Calculated properties

crystal  space group  case  theory  remark  result  measured
InAlCO  P3m1  -1.2% biaxial strain in the (0001) plane  PBEsol  doubtful: the average over energy may be far from the value at the Fermi level itself, and can even change the other way  electronic density of states near the Fermi level (within about 0.2 eV) 0.144 states/eV per atom  -
BiSbSTe2  -  2D sheet  LDA  -  computed VBM–CBM gap 1.05 eV  -
TbMn4Co3O12  Im-3  -  PBE+U  -  formation energy per atom -1.95 eV/atom  -
PtS2  P-3m1  +2% biaxial strain in the (0001) plane  MACE-MPA-0+D3(BJ) (machine-learned potential)  -  volume 18.3 Å³ per atom  unstrained PtS2 (P-3m1): volume = 18.26 Å³/atom (diffraction)
Ga3As2Sb  P2/m  -  LDA  doubtful: it includes the strain energy of another functional's geometry  formation energy per atom -0.01 eV/atom  -
KCdSb  P4/nmm  -2% biaxial strain in the (001) plane  PBEsol  doubtful: the k-mesh, or the interpolation on it, may be too coarse  lowest Γ-point phonon frequency excluding acoustic modes (imaginary reported as negative) 34.60 cm-1  -
PtCoAl2  Fm-3m  -  PBEsol  -  computed VBM–CBM gap 0.00 eV  -
CdSeO4  Cmcm  [100] axis strained uniaxially by +2.25%  r2SCAN  -  energy difference ΔE with respect to the unstrained lattice 2.145 meV atom⁻¹; uniaxial stress (tension positive) 2.138 GPa  -